Computed values

crystal & space group & functional & calculated smallest direct gap [eV] & lab value \\
\hline
V$_{2}$BaAs$_{2}$O$_{11}$ & R$\bar{3}$m & MS0 & 0.897 & - \\
bismuth thiochloride & P6$_{3}$mc & GW (G0W0 from PBEsol) & 2.347 & BiSCl (Pnma): band gap = 1.9 eV (powder) \\
VCu$_{3}$S$_{3}$Se & R3m & vdW-DF3-opt2 & 1.338 & - \\
HfNa$_{2}$Cl$_{4}$Br$_{2}$ & I4/m & DFT (PBEsol) & 3.591 & - \\